ordered In₀.₅Ga₀.₅P₀.₅Sb₀.₅ in #160, under uniaxial strain of +3% in the [11-20] direction, other dimensions fixed by SevenNet-l3i5 (machine-learned potential) => energy relative to the unstrained cell 5.008 meV/atom, uniaxial stress, positive in tension 1.849 GPa
ordered NiGa₀.₅Al₀.₅ in #123 by r2SCAN => density of states within about 0.2 eV of the Fermi level 0.413 states/eV per atom, mean Fermi velocity 7.100 10⁵ m/s
ScTaO4 in Cmc21 by SevenNet-l3i5 (machine-learned potential) (remark: without LO-TO splitting) => highest zone-center phonon frequency 957 cm-1
Ag₃Cu₃Sn₂ in #25, under biaxial strain of +1% in the (001) plane by PBEsol (remark: doubtful) => energy relative to the unstrained cell 0.852 meV/atom
V2TaMoP4 in P-6m2 by revPBE => density of states within about 0.4 eV of the Fermi level 0.413 states/eV per atom
LiCo₂Tl in #194 by PBE (remark: doubtful: it includes the strain energy of another functional's geometry) => formation energy 0.42 eV/atom
BaZnOSe in #6 by PBE => formation energy -1.66 eV/atom
CsSbP2O8 in P-3, +0.8% uniaxial strain along [0001] by PBEsol => hole mass (harmonic mean over directions) 2.360 m_e, energy relative to the unstrained cell 0.001 meV/atom, uniaxial stress, positive in tension 0.268 GPa
trigonal Te in P3121 by PBE => calculated band gap 0.18 eV; vs experiment: band gap = 0.33 eV (298 K)
WC-type NbN, applied [1-100]–[11-20] shear of +2.4% by PBEsol => lowest optical phonon at the zone centre (negative if imaginary) 523.5 cm⁻¹
HgInAlTe₄ in #82 by MACE-MPA-0 (machine-learned potential) => elastic constant C44 19.38 GPa
Ba2TiSnO6 in P4/mmm, at 16 GPa by LAK (remark: doubtful) => mean electron effective mass 2.67 m_e
NbSi₇C₈ in #156 by PBE (remark: doubtful) => density of states within about 0.4 eV of the Fermi level 0.174 states/eV per atom
PdCoSi₄ in #123, under biaxial strain of +2.25% in the (001) plane by PET-OMAD-S (machine-learned potential) => lowest optical phonon at the zone centre (negative if imaginary) 141.0 cm⁻¹
PbMg₂I₆ in #160 by MACE-MPA-0+D3(BJ) (machine-learned potential) => formation energy -1.24 eV/atom
Ga₂CO in #156 by SevenNet-l3i5 (machine-learned potential) => bulk modulus 134 GPa
Y₃Sc₂InN₆ in #10 by PBE (remark: without LO-TO splitting) => highest zone-center phonon frequency 610 cm-1
tetragonal PbTiO3 in P4mm, +1.2% biaxial strain in the (100) plane by revPBE => volume 14.6 Å³/atom; vs experiment: unstrained PbTiO3 (P4mm): volume = 12.62 Å³/atom (298 K, diffraction)
Cu₃AuBr₄ in #139 by revPBE => calculated band gap 0.00 eV
PbFI in P4/nmm by PBE => density 6.512 g/cm³, mean distance to the nearest neighbour 2.855 Å, lattice constant a 4.224 Å, mean distance from the I site to its 13 nearest neighbours 3.859 Å; vs experiment: a = 4.23, c = 8.77 Å
Ru₂CoAg in #47 by PBE => formation energy 0.48 eV/atom
ordered Ga₀.₅Al₀.₅P₀.₈₇₅As₀.₁₂₅ in #156 by GLLB-SC => mean electron effective mass 0.34 m_e
PbO, two-dimensional (2D) nanosheet, biaxial in-plane strain ε = -0.5% by AM05 => electron affinity 1.60 eV
ordered Ga₀.₇₅Al₀.₂₅As in #38, applied [100]–[010] shear of +4.5% by optB86b-vdW => calculated band gap 0.45 eV; vs experiment: Ga0.75Al0.25As (alloy, F-43m): band gap = 1.81 eV (film, 300 K, direct, reflectivity)